DFT results

DFT (PBEsol) run on FeNiB2 (Amm2), +1% biaxial strain in the (001) plane finished: DOS near E_F (about ±0.2 eV) = 0.461 states/eV per atom, Fermi-surface average of v_F = 2.969 10⁵ m/s, spin polarisation in the vicinity of the Fermi level = 5.91 %, max. atomic spin moment m_s = 0.970 μB, ΔE vs. the undeformed cell = 2.416 meV/atom, half-trace of the in-plane stress tensor (compression negative) = 4.952 GPa
DFT (PBE) run on rhombohedral HgSbSe2 (R-3m, no. 166) finished: volume per atom = 26.6 Å³ per atom
MS2 run on cubic RuNi2Pb (Fm-3m, no. 225) finished: DOS near E_F (about ±0.2 eV) = 1.005 states/eV per atom, Fermi-surface average of v_F = 2.016 10⁵ m/s
DFT (PBE) run on tetragonal K2Mn5Sn3 (I4/mmm, no. 139) finished: volume per atom = 24.4 Å³ per atom
rev-vdW-DF2 run on FeSe (Cmme), at 2 GPa finished: lattice parameter a = 5.043 angstrom, lattice parameter b = 5.141 angstrom, c = 5.384 angstrom, crystallographic density D_x = 6.415 g/cm³, average nearest-neighbor distance = 2.321 angstrom, minimum distance from Fe to its nearest neighbors = 2.321 angstrom [lab value: FeSe (Cmme): a = 5.309, b = 5.331, c = 5.487 Å (50 K, neutron powder diffraction, on the paper's own axes); FeSe (P4/nmm) at ambient pressure: density = 6.7 g/cm³ (300 K)]
DFT (PBE) run on ZrSSe, sheet, +1% biaxial strain in its plane finished: calculated energy gap = 0.84 eV
DFT (PBEsol) run on orthorhombic SbNbO4 (Cmmm, no. 65) finished: volume per atom = 13.3 Å³ per atom [lab value: SbNbO4 (Pna21): volume = 13.47 Å³/atom (diffraction)]
DFT (PBEsol) run on rock-salt GdBi, -1.6% biaxial strain in the (111) plane finished: max. atomic spin moment m_s = 6.780 μB, ΔE vs. the undeformed cell = 4.367 meV/atom, half-trace of the in-plane stress tensor (compression negative) = -1.311 GPa
r2SCAN meta-GGA run on SrNb2O6 (P4/mmm), +0.75% biaxial strain in the (001) plane finished: calculated energy gap = 1.97 eV [lab value: unstrained SrNb2O6 (P21/c): band gap = 4.18 eV (powder, UV-vis diffuse reflectance absorption edge)]
LDA (VWN) run on cubic perovskite YAlO3, at 7.5 GPa finished: CBM effective mass = 0.44 m_e
PET-OMat-S (machine-learned potential) run on Zr3Ti4N7 (Immm), -1% biaxial strain in the (100) plane finished: volume per atom = 10.6 Å³ per atom
GFN1-xTB (tight binding) run on rhombohedral Al5PAs4 (R3m, no. 160) finished: second-order elastic constant C44 = 25.30 GPa, polycrystalline Poisson's ratio ν (Hill average) = 0.310, empirical Vickers hardness estimate = 4.448 GPa, polycrystalline longitudinal sound velocity = 5.465 km/s, transverse elastic wave velocity in the polycrystal = 2.868 km/s, Debye temperature (elastic) = 343.0 K
r2SCAN meta-GGA run on tetragonal ZrTaPtZn (P4mm, no. 99) finished: E_form = -0.37 eV per atom
PET-MAD-S 1.6 (machine-learned potential) run on antiperovskite Sr3SnO (Pm-3m), -3% uniaxial strain along [110], other dimensions held (remark: without LO-TO splitting) finished: highest Γ-point phonon frequency = 281 cm-1
MACE-MPA-0 (machine-learned potential) run on tetragonal Mg2SSe (P4/mmm, no. 123), -1.5% uniaxial strain along [110] finished: minimum optical phonon frequency ω_min at the Γ point (imaginary modes negative) = 87.20 cm-1
DFT (PBEsol) run on monoclinic In4Al2Sb2PN3 (Pm, no. 6) finished: volume per atom = 20.3 Å³ per atom